GGA-PBEsol run on Sb2MoO6 (Aea2, No. 41) (remark: doubtful) finished: volume = 13.8 Å³/atom [experiment: Sb2MoO6 (P-1): volume 14.05 Å³/atom (diffraction)]
GGA-PBEsol run on Zr6CN4O (C2, No. 5), biaxially strained by +1.5% in the (001) plane finished: volume = 12.2 Å³/atom
PET-OMAD-S (machine-learned potential) run on Nb12AlSi5C6 (P-62m, No. 189) finished: volume = 13.8 Å³/atom
r²SCAN run on delta-Pd2Al3 (P-3m1), -1% uniaxial strain along [1-100] finished: volume = 15.8 Å³/atom
rev-vdW-DF2 run on Na2La2SbCl5 (I4/mmm, No. 139) finished: volume = 34.0 Å³/atom
vdW-DF run on P4Se3 (R-3m, No. 166) finished: volume = 23.4 Å³/atom
CHGNet 0.3.0 (machine-learned potential) run on TiRh (P4/mmm, No. 123), biaxially strained by +2% in the (001) plane finished: volume = 15.1 Å³/atom [experiment: unstrained TiRh (P4/mmm): volume 14.60 Å³/atom (diffraction)]
GGA-PBEsol run on SrZrN2 (I-42d, No. 122), under 6 GPa pressure finished: volume = 16.1 Å³/atom
r²SCAN run on H-type La2Si2O7, ε_[010] = -1.5%, uniaxial finished: volume = 13.1 Å³/atom [experiment: unstrained La2Si2O7 (P-1): volume 13.17 Å³/atom (diffraction)]
GGA-PBEsol run on BaB6 (Pm-3m, No. 221) finished: volume = 10.9 Å³/atom [experiment: volume 11.11 Å³/atom (diffraction)]
GGA-PBEsol run on Cu2CdGeTe4 (I-4, No. 82), biaxially strained by -1.5% in the (001) plane finished: volume = 27.9 Å³/atom
GGA-PBEsol run on La3Ru2Al3 (C2/m, No. 12) finished: volume = 22.9 Å³/atom
GGA-PBEsol run on ScSbS (P4/nmm, No. 129), ε_[001] = +3%, uniaxial finished: volume = 21.6 Å³/atom
HSE run on Mn2Cr3AlS8 (R-3m) finished: volume = 18.6 Å³/atom
BEEF-vdW run on ordered MnRu2Sb0.25As0.75 (Pm-3m, No. 221) finished: volume = 14.2 Å³/atom
r²SCAN run on ordered Hf0.8Zr0.2Co (P4/mmm, No. 123) finished: volume = 15.9 Å³/atom